First-principles data

* KNi2AlO6 (P63/m): r2SCAN+U volume 12.9 Å³/atom
* RuTeS (Pca21): r2SCAN+rVV10 volume 18.4 Å³/atom
* rhombohedral Ba5Ag2TeO14P2 (R-3m): r²SCAN volume 15.3 Å³/atom
* hexagonal Bi2AuZr3Y3 (P-62m): r²SCAN volume 26.2 Å³/atom
* MgTe (F-43m): r2SCAN+rVV10 volume 33.4 Å³/atom [lab value: MgTe (P63mc): volume = 32.42 Å³/atom (diffraction)]
* monoclinic AlCa2SbO6 (P21/c): r2SCAN+rVV10 volume 10.9 Å³/atom
* TeO2 (P2): GGA-PBEsol volume 16.1 Å³/atom [lab value: TeO2 (P41212): volume = 14.70 Å³/atom (diffraction)]
* monoclinic ReW (P21/m), ISPIN = 1: r²SCAN volume 15.4 Å³/atom
* NiRuSbTe3 (P21): r²SCAN volume 22.2 Å³/atom
* Li2Rh3Sn (P-3m1): r2SCAN+rVV10 volume 13.8 Å³/atom
* orthorhombic CaGeOSe2 (P212121): r2SCAN+rVV10 volume 22.5 Å³/atom
* orthorhombic Al2GeSe (Pna21): HSE06 volume 23.8 Å³/atom
* orthorhombic RuNb11Si24 (C222): r²SCAN volume 15.1 Å³/atom
* Ti7Tl2B12 (P-6m2): r²SCAN volume 10.3 Å³/atom
* Sr2CoTaO6 (P-62c): r²SCAN volume 12.2 Å³/atom
* (H3O)2(N2O4)(NO3)2 (P-1): r2SCAN+rVV10 volume 10.2 Å³/atom